Computed values

Within HSE06, MnIn₂Ti₂S₆ (C2/m, no. 12) is found to have a calculated minimum direct band gap of 0.61 eV.
Within HSE06, KCuZrSe₃ (Cmcm, no. 63) is found to have a calculated minimum direct band gap of 1.01 eV and a calculated Eg (with SOC) of 0.98 eV. Experiment gives it a band gap of 0.9 eV (powder, diffuse reflectance).
Within HSE06, SrScS2F (P4/mmm) is found to have a calculated minimum direct band gap of 2.74 eV and a calculated Eg (with SOC) of 2.21 eV.
NiGa2Te4 (P1) was studied in HSE06, where its calculated minimum direct band gap equals 1.08 eV.